Calculated properties

epsilon-Au3In, +1.5% shear, axes [010] and [100] / PET-MAD-S 1.6 (machine-learned potential) / elastic strain energy: 0.320 meV per atom / stress in shear: 0.350 GPa
C2 Se1 Sn1 Zr4 in No. 187 / SevenNet-l3i5 (machine-learned potential) / enthalpy of formation: -1.01 eV/atom
HfTiW2C3 in Cm / DFT-r2SCAN / ρ_calc: 12.48 g/cc / mean nearest-neighbour distance: 2.118 Å / unit-cell parameter a: 10.37 Å / lattice parameter b: 3.114 Å / c: 5.333 Å / conventional-cell β: 103.0 degrees
O1 Ra1 in No. 186 / DFT-PBEsol / speed of sound (shear waves, polycrystal): 0.941 km/s / Debye characteristic temperature from elastic data: 105.3 K
Co1 Te1 Y3 in No. 11, +1.5% shear, axes [010] and [100] / HSE12s (remark: doubtful: the cells may differ in a second way, such as a distortion that only some of them made, so their differences needn't come from the stated change) / electronic density of states near the Fermi level (within about 0.2 eV): 0.439 states/eV per atom / elastic strain energy: -7.086 meV per atom / stress in shear: -0.023 GPa
Ge1 Hf1 N2 O1 in No. 107 / DFT-r2SCAN / bulk elastic modulus: 159 GPa
Ta4 W5 in No. 164 / PET-OMAD-S (machine-learned potential) / softest optical mode frequency at q = 0 (negative if unstable): 88.31 cm^-1
Ge1 O4 Sn1 in No. 65, +2.4% (100) biaxial strain / vdW-DF-C09 / calculated smallest direct gap: 0.370 eV
Cu1 Zn7 in No. 69, -1.5% (010) biaxial strain / DFT-r2SCAN / unit-cell parameter a: 5.132 Å / lattice parameter b: 7.720 Å / c: 10.97 Å / ρ_calc: 7.964 g/cc / mean nearest-neighbour distance: 2.567 Å / shortest Zn–neighbor distance in the first coordination shell: 2.566 Å
O1 Se2 Si1 Sr1 in No. 19 / DFT-PBEsol / cell volume per atom: 22.9 Å³ per atom
Pb3CdSnTe5 in R-3m, R3m order with 14% unlike pairs / DFT-r2SCAN / hole effective mass (harmonic mean over directions): 0.237 mₑ / ΔE relative to the R3m ordered structure (29% unlike pairs): 1.234 meV per atom
Ba1 Cu2 Se2 in No. 62, -1.2% (001) biaxial strain / M06-HF / calculated smallest direct gap: 6.855 eV; vs measured: unstrained Ba1 Cu2 Se2 (Pnma): band gap 1.63 eV (diffuse reflectance)
Pb1 Y2 in No. 129, lattice fixed to that of Y2Sb / DFT-HSE06 / electronic density of states near the Fermi level (within about 0.2 eV): 0.344 states/eV per atom / shear modulus (VRH average): 42.02 GPa / aggregate Young's modulus Y (VRH): 105.4 GPa / C11: 103.9 GPa / C12: 59.24 GPa / C13: 39.73 GPa
Cl in No. 64, +2.25% strain along the [100] axis, no transverse cell relaxation / GW (G0W0@HSE06) / calculated Eg: 7.02 eV
Ba1 Fe1 O6 Se1 in No. 5, up-down-up-down spin configuration / DFT-HSE06 / net spin moment: 0.00 μB per atom
Co9 Ga2 Zn1 in No. 123, -4.5% (001) biaxial strain / CHGNet 0.3.0 (machine-learned potential) / elastic strain energy: 23.20 meV per atom / average in-plane normal stress (+ tensile, − compressive): -8.937 GPa